Calculated properties

| Crystal | Space group | Functional | Remark | Enthalpy of formation [eV per atom] | measured |
|---|---|---|---|---|---|
| ordered Ge0.8125Sn0.1875 | Cm, No. 8 | LAK | doubtful: it includes the strain energy of another functional's geometry | 0.05 | - |
| strontium iridium nickel oxide (Sr2IrNiO6) | I4/m, No. 87 | PBE+U | - | -2.10 | - |
| intermetallic AuPdIn8 | C222, No. 21 | DFT-PBEsol | - | -0.16 | - |
| δ′-Ti2N | - | DFT-r2SCAN | doubtful: it includes the strain energy of another functional's geometry | -1.45 | Ti2N (P42/mnm): formation enthalpy = -397.4 kJ/mol (handbook value quoted as experimental) |
| GaAl4As4Sb | R3m | MACE-MPA-0 (machine-learned potential) | - | -0.40 | - |
| intermetallic CoCu2Ni | P3m1, No. 156 | DFT (LDA) | doubtful: it includes the strain energy of another functional's geometry | 0.06 | - |
| SnSSe | P3m1, No. 156 | DFT-r2SCAN | doubtful: it includes the strain energy of another functional's geometry | -0.45 | - |
| rhenium manganese indium carbide (Re3Mn3In2C2) | Pmmm, No. 47 | DFT-PBE | not the ground state; doubtful: it includes the strain energy of another functional's geometry | 0.22 | - |
| PtGeSb2TeSe4 | Cm, No. 8 | PET-OMat-S (machine-learned potential) | - | -0.14 | - |
| yttrium scandium aluminum nitride (YSc2AlN4) | I-4m2, No. 119 | PET-MAD-S 1.6 (machine-learned potential) | - | -1.77 | - |
| tungsten vanadium oxide (WV3O8) | C2/m, No. 12 | SCAN | doubtful: it includes the strain energy of another functional's geometry | -2.59 | - |
| ZnSiO3 | Pnma, No. 62 | MACE-MPA-0 (machine-learned potential) | - | -2.14 | ZnSiO3 (phase not stated): formation enthalpy = -1260 kJ/mol, or -2.612 eV/atom (298 K) |